- TiNi2Al [Fm-3m], (110) surface, 8.3 Å film: LDA (remark: doubtful: it includes the strain energy of another functional's geometry) surface energy 2.15 J/m²
- PbC2O4 (lead(II) oxalate) [P-1], two-dimensional (2D) nanosheet, 1L: LDA electron affinity 3.32 eV
- C1 Sn1 Te1 Zn1 [R3m], (11-20) facet, film thickness 5.7 Å: PBEsol computed band gap 0.00 eV
- Al1 Ga1 P2 [P3m1], neutral vacancy on the gallium sublattice (V_Ga) (site 1 of 3), 36 atoms/cell: LDA mean outward shift of the defect site's first shell of neighbours -0.222 Å, largest shift of a host atom 0.248 Å
- Co1 Ti1 [Pm-3m]: PBE (remark: doubtful) spin polarisation near the Fermi level 21.04 %
- In1 O6 P1 Sr2 [Fm-3m], (110) facet, film thickness 8.2 Å: HSE06@PBE ionization energy 6.41 eV
- Hf2 Se3 Te3 Zr1 [Cm]: LDA (remark: doubtful: it includes the strain energy of another functional's geometry) formation energy -1.07 eV per atom
- α-molybdic anhydride, two-dimensional (2D) nanosheet, 2 ML: PBE+D2 electron affinity 6.77 eV; vs measured: MoO3 (Pnma): electron affinity = 6.4 eV
- titanium(IV) oxide-II, vanadium incorporated on the titanium sublattice, 1 out of 8: HSEsol computed gap between filled and empty levels 2.854 eV, net spin moment of the cell 1 μB, largest spin moment on one atom 0.984 μB
- Pb1 Sn1 Te2 [R-3m]: PET-OMat-S (machine-learned potential) formation energy -0.35 eV per atom
- Al2 As1 Ga1 P2 [P3m1], (11-20) facet, film thickness 3.9 Å: LDA ionization energy 5.83 eV
- Ge1 Si1 W1 [Cmcm], (001) facet, film thickness 9.3 Å: r²SCAN density of states within about 0.2 eV of the Fermi level 0.514 states/eV per atom
- r-boron nitride [R3m]: rev-vdW-DF2 volume 8.9 Å³ per atom; vs measured: BN (F-43m): volume = 5.91 Å³/atom (diffraction)
- La1 O6 Y3 [P3m1], (11-20) facet, film thickness 7.4 Å: PBE ionization energy 4.03 eV
- Ge3Si3N8 [P-6], neutral Ge-on-Si antisite, 28-atom cell, from the pure elements: PBE formation energy 2.42 eV
- Al3 As1 Ga3 P5 [Cm]: GFN1-xTB (tight binding) volume 22.0 Å³ per atom
- Al2 S1 Se1, two-dimensional (2D) nanosheet: HSE03 computed widest gap near the Fermi level 2.652 eV, computed gap between filled and empty levels 2.652 eV
- Mo1 S2 Se6 W3 [P3m1]: GFN1-xTB (tight binding) computed widest gap near the Fermi level 1.130 eV, computed gap between filled and empty levels 1.130 eV
- Cd1 S1 Se1 Zn1 [P3m1], (11-20) facet, film thickness 8.2 Å: PBE ionization energy 5.88 eV
- hcp Co [P63/mmc]: SevenNet-l3i5 (machine-learned potential) volume 10.8 Å³ per atom; vs measured: volume = 11.07 Å³/atom (diffraction)
- Si4 Ti1 V1 [Amm2], (010) facet, film thickness 5.2 Å: PBE mean distance to the nearest neighbour 2.476 Å, distance between the film's outermost nuclei 3.838 Å, shortest distance between two atoms 2.406 Å
- Ag1 Li1 Mg2 [Fm-3m]: SevenNet-l3i5 (machine-learned potential) volume 18.7 Å³ per atom
- Mg1 O2 Zn1 [R3m], (11-20) facet, film thickness 4.8 Å: r²SCAN mean distance to the nearest neighbour 1.889 Å, distance between the film's outermost nuclei 3.240 Å, shortest distance between two atoms 1.844 Å
- Hf1 S1 Se1 [P3m1]: PET-MAD-S 1.6+D3(BJ) (machine-learned potential) volume 23.6 Å³ per atom